- Sn₂HfBa₃O₉ [#65]: DFT-PBE volume 15 Å³ per atom
- wurtzite GaP [P63mc]: DFT (LDA) volume 20 Å³ per atom; vs experimental value: GaP (F-43m): volume 20.24 Å³/atom (diffraction)
- MnFe2Pt3Ni6 [Pmm2]: DFT-r2SCAN volume 12 Å³ per atom
- Si₂CGe [#160], -0.5% isotropic strain within the (0001) plane: DFT (LDA) volume 14 Å³ per atom
- ordered Hf₀.₂₅Ti₀.₇₅Si₀.₅Ge₀.₅ [#6], under an applied pressure of 3 GPa: DFT (LDA) volume 15 Å³ per atom
- PbBa₂GeF₁₂ [#12], uniaxial [010] strain of -1.5%: PET-MAD-S 1.6 (machine-learned potential) volume 15 Å³ per atom
- cubic perovskite AlBiO3 [Pm-3m], at 10 GPa: PBEsol+D3 volume 10 Å³ per atom
- pyrargyrite silver orthothioantimonite: PET-OMat-S+D3(BJ) (machine-learned potential) volume 21 Å³ per atom; vs experimental value: volume 21.94 Å³/atom (diffraction)
- NiPd₂PtSi₄ [#6]: MACE-MPA-0 (machine-learned potential) volume 14 Å³ per atom
- 24R-carborundum [#160], under an applied pressure of 16 GPa: DFT-PBE volume 10 Å³ per atom; vs experimental value: SiC (24-layer polytype, R3m) at ambient pressure: volume 10.37 Å³/atom (diffraction)
- ordered Sn₀.₅Ge₂.₅N₄ [#6], -2.4% isotropic strain within the (001) plane: PET-MAD-S 1.6 (machine-learned potential) volume 13 Å³ per atom
- SnSi3 [P3m1]: DFT-PBE volume 24 Å³ per atom
- Na2F [P-3m1]: DFT-PBE volume 20 Å³ per atom
- IrPtGe₂ [#26], +0.8% isotropic strain within the (001) plane: DFT-PBEsol volume 16 Å³ per atom
- BiP₆ [#12]: MACE-MPA-0 (machine-learned potential) volume 20 Å³ per atom
- FeNbTe4 [P2/m]: rev-vdW-DF2 volume 25 Å³ per atom
- ordered AlP₀.₅Sb₀.₅ [#160], uniaxial [0001] strain of -2%: DFT-PBE volume 25 Å³ per atom
- NiAu₂PtSi₄ [#6]: r2SCAN+rVV10 volume 16 Å³ per atom
- alpha-gallium(III) arsenate, uniaxial [11-20] strain of -2.4%: DFT-PBEsol volume 14 Å³ per atom; vs experimental value: unstrained GaAsO4 (P3121): volume 13.61 Å³/atom (173 K, diffraction)
- Hf2TiTaSi4 [Pmmm], at 12 GPa: PET-MAD-S 1.6 (machine-learned potential) volume 15 Å³ per atom
- In2GaAlAs4 [Pmm2], +0.5% biaxial strain in the (100) plane: PET-OMat-S (machine-learned potential) volume 27 Å³ per atom
- GaIn₂N₃ [#36]: DFT-PBEsol volume 14 Å³ per atom
- YSc2N3 [Cmcm]: DFT-PBE volume 13 Å³ per atom
- dyscrasite (Ag₃Sb) [#25], +1.5% isotropic strain within the (001) plane: DFT-r2SCAN volume 20 Å³ per atom; vs experimental value: unstrained Ag3Sb (Pmm2): volume 18.93 Å³/atom (diffraction)